First-principles data

Zr$_3$N$_2$ (space group R-3c) / PET-MAD-S 1.6 (machine-learned potential) / formation energy -1.67 eV per atom
tantalum disulphide (TaS$_2$) (space group R-3m), two-dimensional (2D) nanosheet, 1 layer / LDA / work function 5.31 eV; vs lab value: TaS2 (P63/mmc): work function = 5.6 eV
tin monocarbide (SnC) (space group P6$_3$mc), nitrogen at the carbon position (site 2 of 2), 25% N / PBEsol / lattice constant a 3.580 Å / lattice constant c 11.59 Å / mean distance from the doped site to its 4 nearest neighbours 2.181 Å / change in volume per atom 0.985 %
cubic molybdic oxide / PBE (remark: doubtful) / density of states within about 0.4 eV of the Fermi level 0.195 states/eV per atom
BaSrO2 (space group P4/mmm), (110) surface, 10.7 Å film / PBEsol / surface energy 0.37 J/m²
zinc silicon nitride (ZnSiN$_2$) (space group P3m1), (11-20) facet, 9.1 Å film / PBE+D3 (remark: doubtful: it includes the strain energy of another functional's geometry) / surface energy 1.30 J/m²
W$_3$Mo$_2$ (space group Fmmm), niobium at the tungsten position (next to 2 Mo and 6 W), 8.33% Nb / PBEsol / density of states within about 0.4 eV of the Fermi level 0.554 states/eV per atom
Al$_6$As$_2$PSb$_3$ (space group Pmm2) / PET-OMat-S (machine-learned potential) / volume 26.2 Å³ per atom
Au$_3$PS$_3$ (space group R3c) / PBE / calculated widest gap near the Fermi level 1.566 eV / calculated gap between filled and empty levels 1.566 eV
Ca2BiNbO6 (space group Amm2), Sr substituting for Ca, 1 in 8 / PET-OMat-S (machine-learned potential) / substitution energy 0.02 eV
ScGa$_3$O$_6$ (space group R-3) / PBEsol / formation energy -2.26 eV per atom
TiMoGe$_2$ (space group P-6m2), (010) facet, 9.1 Å film / r²SCAN / work function 4.02 eV
Co$_3$Ag (space group I4/mmm), (100) facet, 5.5 Å film / r²SCAN / magnetic moment 1.47 μB per atom
SrCa$_3$O$_4$ (space group R-3m), (11-20) facet, 6.9 Å film / rigid-ion Morse (force field) / surface energy 1.31 J/m²
Ru$_3$Cu (space group P-6m2) / PBE (remark: without LO-TO splitting) / highest zone-center phonon 279 cm⁻¹
SnGeSe$_2$ (space group P2$_1$/m) / LDA / volume 23.8 Å³ per atom